Compound & Space group & Functional & Remark & Highest-frequency Γ mode without LO–TO splitting [cm-1] & experimental value \\
\hline
HfW2MoN4 & P-3m1 & PET-MAD-S 1.6 (machine-learned potential) & without LO-TO splitting & 575 & - \\
rock-salt GaN & - & WC & without LO-TO splitting & 247 & GaN (F-43m): highest zone-centre phonon = 552 cm⁻¹ \\